DFT results

C₂H₈N₄O₃ (space group No. 14), 2 GPa; rVV10; lowest Γ-point phonon frequency excluding acoustic modes (imaginary reported as negative) 63.09 cm^-1
Sc₂Rh₄ZnPb (space group No. 166); HSEsol; theoretical band-gap energy 0.00 eV
Zr₂Hf₂PtSe₁₀ (space group No. 156), ε_[112̄0] = -0.75%, uniaxial; rev-vdW-DF2; strain-induced change in total energy 0.492 meV per atom; stress along the uniaxial loading direction (positive for tension) -0.837 GPa
PbMgS₂ (space group No. 156), 4 GPa; AM05; theoretical band-gap energy 0.99 eV
MoCu3 (space group Pmmn); WC; electronic density of states near the Fermi level (within about 0.4 eV) 0.846 states/eV per atom
Ti₄ZrSiN₂ (space group No. 187); DFT (PBEsol); formation energy per atom -1.20 eV per atom
CuAl₂GeO₆ (space group No. 164); MS2; net spin moment 0.11 Bohr magnetons per atom
Zr₈Ir₅RhMn₂ (space group No. 8); DFT (PBEsol); ρ 11.18 g cm⁻³; average nearest-neighbor distance ⟨dNN⟩ 2.681 Å; lattice parameter a 10.81 Å; b-axis lattice constant 8.818 Å; lattice constant c 8.015 Å; interaxial angle β in the conventional cell 132.2 degrees
Hf₃ZrO₈ (space group No. 115), (001) biaxial strain, ε = -1%; SevenNet-l3i5 (machine-learned potential); strain-induced change in total energy 3.925 meV per atom; avg. in-plane stress (+ = tension) -5.555 GPa
NbMoPt₆ (space group No. 123); MACE-MPA-0 (machine-learned potential); cell volume per atom 15.9 A^3/atom
PbSnMgTe3 (space group Imm2); r2SCAN meta-GGA (remark: doubtful: the gap is so narrow that the bands may be inverted); electron effective mass 0.22 mₑ
RuFe₂ZnC (space group No. 123), 5 GPa; DFT (PBEsol); electronic density of states near the Fermi level (within about 0.2 eV) 0.704 states/eV per atom; spin polarization near the Fermi level -35.07 %; largest atomic spin magnetic moment 1.817 Bohr magnetons; magnetocrystalline anisotropy energy E_MCA (positive favors an easy axis) 0.196 meV per atom; E_MCA/V (easy axis positive) 2.849 MJ/m³; orbital contribution to the magnetic moment of the most magnetic element 0.055 Bohr magnetons
C₁₀H₆Cl₂N₂S₂ (space group No. 2), 4 GPa; DD-r2SCANH; theoretical direct gap Eg,dir 4.097 eV
NdBiSbO4Cl (space group I4/mmm); MACE-MPA-0 (machine-learned potential) (remark: without LO-TO splitting); highest Γ-point phonon frequency 531 cm^-1
C₁₄H₁₆Cl₂N₂O₆ (space group No. 2), 2 GPa; HSE06+D3(BJ); theoretical direct gap Eg,dir 2.448 eV
KNi2Sb2P2 (space group Immm); PET-MAD-S 1.6 (machine-learned potential); cell volume per atom 22.3 A^3/atom
ZrAu₂Al (space group No. 194), (0001) biaxial strain, ε = -2.4%; MACE-MPA-0 (machine-learned potential); cell volume per atom 18.1 A^3/atom
AgGa₄AlSe₈ (space group No. 111), lattice parameters set to AgIn₄AlSe₈ values; DFT (PBEsol) (remark: doubtful: the gap is so narrow that the bands may be inverted); electron effective mass 0.11 mₑ
Mo4AlGeC2 (space group P-6m2), +1.2% biaxial strain in the (10-10) plane; HSE06 hybrid DFT; theoretical band-gap energy 0.00 eV
MnCo₄Te₆ (space group No. 148); DFT (PBEsol) (remark: not the ground state); theoretical band-gap energy 0.00 eV
Co₂VSi₂ (space group No. 139); PET-OMat-S (machine-learned potential); cell volume per atom 12.5 A^3/atom
MoSiC₂ (space group No. 115), 7.5 GPa; r2SCAN meta-GGA; lattice parameter a 3.091 Å; lattice constant c 4.762 Å; ρ 5.405 g cm⁻³; average nearest-neighbor distance ⟨dNN⟩ 1.917 Å; d_min(C–first shell) 1.881 Å; longest C bond length in the first coordination shell 2.025 Å
Nb₂AlGa (space group No. 13); DFT (PBEsol); theoretical band-gap energy 0.00 eV
Ag3BiSe4 (space group C2/m); OFR2; electronic density of states near the Fermi level (within about 0.2 eV) 0.391 states/eV per atom
Mo₂Ir₃Co₃ (space group No. 187); PBEsol+DMFT; theoretical band-gap energy 0.00 eV
LiTaO3 (space group Pnma); r2SCANh; theoretical band-gap energy 3.92 eV [lab value: LiTaO3 (R3c): band gap = 4.7 eV]
W3TaS6Te2 (space group Imm2); r2SCAN meta-GGA; theoretical band-gap energy 0.00 eV
zinc-blende cadmium selenide, ε_[111] = +1.5%, uniaxial; OFR2; cell volume per atom 28.4 A^3/atom [lab value: unstrained CdSe (P63mc): volume = 28.05 Å³/atom (diffraction)]
Rh₇Sn (space group No. 225); PET-OMat-S (machine-learned potential); bulk modulus B0 221 GPa
TiCrIrZn (space group No. 216), ε_[001] = -1%, uniaxial; DFT (PBEsol); orbital contribution to the magnetic moment of the most magnetic element 0.042 Bohr magnetons; strain-induced change in total energy 0.694 meV per atom; stress along the uniaxial loading direction (positive for tension) -1.563 GPa
In₂TeSe (space group No. 187); r2SCAN+D3(BJ); cell volume per atom 32.6 A^3/atom
Hf₄TiMo (space group No. 38), 4 GPa; OFR2; electronic density of states near the Fermi level (within about 0.2 eV) 1.145 states/eV per atom